{"formula": "AlCu2BSe4", "sg": "I-4, tetragonal", "xc": "r2SCAN", "remark": "without LO-TO splitting", "highest zone-center phonon frequency [cm-1]": 539}
{"formula": "InCu", "sg": "P63/mmc, hexagonal", "case": "+1.5% uniaxial strain along [1-100]", "xc": "HSE06", "remark": "doubtful: the k-mesh, or the interpolation on it, may be too coarse; without LO-TO splitting", "highest zone-center phonon frequency [cm-1]": 224}
{"formula": "PtNbS2Se2", "sg": "P-3m1, trigonal", "xc": "rVV10", "remark": "without LO-TO splitting", "highest zone-center phonon frequency [cm-1]": 339}
{"formula": "BaZrN2", "sg": "P4/nmm", "xc": "BLYP", "remark": "without LO-TO splitting", "highest zone-center phonon frequency [cm-1]": 673}
{"formula": "Ga2In5P3As4", "sg": "R3m, rhombohedral", "xc": "r2SCAN", "remark": "without LO-TO splitting", "highest zone-center phonon frequency [cm-1]": 335}
{"formula": "Al3VZr2", "sg": "R-3m, rhombohedral", "case": "+1.2% uniaxial strain along [0001]", "xc": "PET-OMat-S (machine-learned potential)", "remark": "without LO-TO splitting", "highest zone-center phonon frequency [cm-1]": 443}
{"formula": "CuGePS", "sg": "R3m, rhombohedral", "case": "+2.25% shear strain between [1-100] and [11-20]", "xc": "HSE06", "remark": "without LO-TO splitting", "highest zone-center phonon frequency [cm-1]": 426}
{"formula": "ScAgSe2", "sg": "R3m", "xc": "PBEsol", "remark": "without LO-TO splitting", "highest zone-center phonon frequency [cm-1]": 278}
{"formula": "Co2PbGe2", "sg": "P-3m1", "xc": "PBEsol", "remark": "without LO-TO splitting", "highest zone-center phonon frequency [cm-1]": 317}
{"formula": "calcium trisulfide", "sg": "Aea2, orthorhombic", "case": "-2.25% biaxial strain in the (001) plane, other dimensions held", "xc": "r2SCAN+D3(BJ)-ATM", "remark": "without LO-TO splitting", "highest zone-center phonon frequency [cm-1]": 502}
{"formula": "Zn2ZrSc", "sg": "Amm2, orthorhombic", "xc": "PBEsol", "remark": "without LO-TO splitting", "highest zone-center phonon frequency [cm-1]": 237}
{"formula": "Ti2TaAl3", "sg": "Pmmm", "xc": "MACE-MPA-0 (machine-learned potential)", "remark": "without LO-TO splitting", "highest zone-center phonon frequency [cm-1]": 292}
{"formula": "Fe2YSiP", "sg": "I4mm, tetragonal", "xc": "PBEsol", "remark": "without LO-TO splitting", "highest zone-center phonon frequency [cm-1]": 434}
{"formula": "Al4Ir5Ge", "sg": "P4/mmm, tetragonal", "case": "+2% uniaxial strain along [110], other dimensions held", "xc": "r2SCAN", "remark": "doubtful: the k-mesh, or the interpolation on it, may be too coarse; without LO-TO splitting", "highest zone-center phonon frequency [cm-1]": 427}
{"formula": "manganese metal", "sg": "R-3m, rhombohedral", "xc": "PBEsol", "remark": "without LO-TO splitting", "highest zone-center phonon frequency [cm-1]": 294}
{"formula": "BaSrHf2O6", "sg": "R3", "case": "at 2.5 GPa", "xc": "PBEsol", "remark": "without LO-TO splitting", "highest zone-center phonon frequency [cm-1]": 677}
{"formula": "AlW2", "sg": "I4/mmm, tetragonal", "xc": "LDA", "remark": "without LO-TO splitting", "highest zone-center phonon frequency [cm-1]": 351}
{"formula": "MgCaK2F6", "sg": "Fm-3m, cubic", "case": "on the lattice of Rb2CaMgF6", "xc": "PBEsol", "remark": "without LO-TO splitting", "highest zone-center phonon frequency [cm-1]": 472}
{"formula": "Cu2STe", "sg": "P-4m2, tetragonal", "xc": "MACE-MPA-0 (machine-learned potential)", "remark": "without LO-TO splitting", "highest zone-center phonon frequency [cm-1]": 271}
{"formula": "Os3Ti2P2", "sg": "R3m, rhombohedral", "xc": "PET-OMat-S (machine-learned potential)", "remark": "without LO-TO splitting", "highest zone-center phonon frequency [cm-1]": 323}
{"formula": "Sn2HfSe6", "sg": "R-3, rhombohedral", "xc": "rVV10", "remark": "without LO-TO splitting", "highest zone-center phonon frequency [cm-1]": 210}
{"formula": "chalcopyrite SnCdSb2", "case": "-2.4% biaxial strain in the (100) plane", "xc": "PBEsol", "remark": "without LO-TO splitting", "highest zone-center phonon frequency [cm-1]": 183}
{"formula": "Mn3V6Ti2Hf", "sg": "Immm, orthorhombic", "case": "-2.4% biaxial strain in the (001) plane", "xc": "r2SCAN", "remark": "without LO-TO splitting", "highest zone-center phonon frequency [cm-1]": 316}
{"formula": "Al2BeSiN4", "sg": "I-42m, tetragonal", "xc": "PBEsol", "remark": "without LO-TO splitting", "highest zone-center phonon frequency [cm-1]": 800}
{"formula": "α-ThSi2-type lanthanum digermanide", "xc": "PET-MAD-S 1.6 (machine-learned potential)", "remark": "without LO-TO splitting", "highest zone-center phonon frequency [cm-1]": 201}
{"formula": "carbon dioxide", "sg": "P42/mnm, tetragonal", "xc": "HSE06+D3", "remark": "without LO-TO splitting", "highest zone-center phonon frequency [cm-1]": 2431, "experimental value": "CO2 (alpha-CO2 (cubic), Pa-3): highest zone-centre phonon = 2344 cm⁻¹ (film, 65 K, infrared transmission spectroscopy)"}
{"formula": "C40 chromium disilicide", "case": "-2.4% uniaxial strain along [0001]", "xc": "PBEsol", "remark": "without LO-TO splitting", "highest zone-center phonon frequency [cm-1]": 504, "experimental value": "CrSi2 (P6222): highest zone-centre phonon = 456 cm⁻¹ (the highest Raman-active mode, at 295 K, by Raman spectroscopy, on a single crystal)"}
{"formula": "Co3Cr", "sg": "Pm-3m, cubic", "xc": "LDA", "remark": "without LO-TO splitting", "highest zone-center phonon frequency [cm-1]": 276}
{"formula": "Ga2Tl2Se3Te", "sg": "R3m, rhombohedral", "xc": "BEEF-vdW", "remark": "without LO-TO splitting", "highest zone-center phonon frequency [cm-1]": 263}
{"formula": "GaCd3La4", "sg": "R-3m, rhombohedral", "xc": "r2SCAN", "remark": "without LO-TO splitting", "highest zone-center phonon frequency [cm-1]": 118}
{"formula": "Mg2Hg2Se3Te", "sg": "P-4m2, tetragonal", "case": "+1.6% biaxial strain in the (100) plane", "xc": "HSE06", "remark": "without LO-TO splitting", "highest zone-center phonon frequency [cm-1]": 292}
{"formula": "V2Pd5Rh", "sg": "I4/mmm", "xc": "r2SCAN", "remark": "doubtful; without LO-TO splitting", "highest zone-center phonon frequency [cm-1]": 255}